Simulation summary

compound  space group  system  measured  functional  remark  computed VBM–CBM gap [eV]
GeSi3O8  P3  +2.4% biaxial strain in the (0001) plane, other dimensions held  -  PBE0@PBE  -  7.3
Sn3Se5S  -  sheet, +1% biaxial strain in its plane  -  HSE06@PBE  -  1.6
CdZn5O6  No. 146  -  -  RPBE+D3  -  0.6
SnGeSi2O8  Cmmm  +0.8% biaxial strain in the (001) plane  -  SCAN  -  2.7
corundum V2O3  R-3c  +1.5% biaxial strain in the (0001) plane  unstrained V2O3 (monoclinic, C2/c): optical gap = 0.66 eV (low-temperature insulating phase)  DFT (LDA)  -  0.0
SnGeGaSb3Te8  No. 6  -  -  WC  -  0.0
ScGaN2  No. 115  -  -  DFT (LDA)  -  2.1
TaWMoAsP2  No. 8  -  -  SCAN  -  0.0
Cu3TaAs2I2  Cmm2  -  -  hybrid DFT (HSE06)  -  1.1
BeSO4 (beryllium sulfate)  No. 82  external pressure of 6 GPa  -  HSE06@PBE  -  9.3
In4N3Cl3  No. 8  +0.5% (001) biaxial strain  -  DFT (PBEsol)  doubtful: the gap is so narrow that the bands may be crossed or inverted  0.1
Pt2SSe3  No. 156  uniaxial [11-20] strain of -1.2%  -  DFT (PBE)  -  0.0
TaRuN2  P3m1  on the lattice of TaNbN2  -  DFT (LDA)  -  0.0
vacancy-ordered double perovskite cesium hexachlorotitanate  -  external pressure of 2 GPa  Cs2TiCl6 (Fm-3m): optical gap = 2.54 eV (film, optical absorption onset)  hybrid DFT (HSE06)  -  3.6
WMo3O12  Pm  +4.5% biaxial strain in the (001) plane  -  HSE06@PBE  -  3.6
stishovite (silica)  No. 136  -  optical gap = 8.75 eV (single crystal, 290 K, optical absorption threshold)  HSE06@PBE  -  7.2
TeCrO6  Pm  -  -  HSEsol  -  2.3
LuSc2N3  No. 71  -  -  hybrid DFT (HSE06)  -  0.9
Sc2BN3  P4/mmm  -  -  DFT (PBEsol)  -  0.0
rhombohedral germanium selenide  -  external pressure of 2 GPa  GeSe (Pnma) at ambient pressure: band gap = 1.08 eV (powder, optical reflectance)  LDA+SOC  -  0.3
BiSbSe3  -  2D sheet  -  HSE06@PBE  -  1.1
Na4Br3Cl  No. 221  external pressure of 0.5 GPa  -  GW (G0W0 from PBEsol)  -  7.0
Mg  R-3m  -  Mg (P63/mmc): band gap = 0 eV (a metal, no gap)  DFT (PBEsol)  -  0.0
β-SbO2  C2/c  -  SbO2 (Pna21): band gap = 3.26 eV (powder, UV-vis absorption at room temperature)  hybrid DFT (HSE06)  -  3.5
1T-SnSSe  -  -  SnSSe (alloy, P-3m1): band gap = 1.59 eV (nanostructure, diffuse reflectance)  PBE0@PBE  -  2.1
KYTi2O6  No. 38  -  -  HSEsol  -  3.6
HfPtS4  P2/m  -  -  GW (G0W0 from PBE)  -  1.4
WMoSSe3  P3m1  -2.25% biaxial strain in the (0001) plane, other dimensions held  -  DFT (LDA)  -  0.7
AuCuSn2  No. 156  -  -  DFT (r2SCAN)  -  0.0
SnSi3CGe3  No. 8  -  -  hybrid DFT (HSE06)  -  0.7
YSc2N3  C2/m  +1% biaxial strain in the (100) plane  -  DFT (LDA)  -  0.0
Ge2SeTe  No. 11  -  -  r²SCAN+rVV10  -  0.7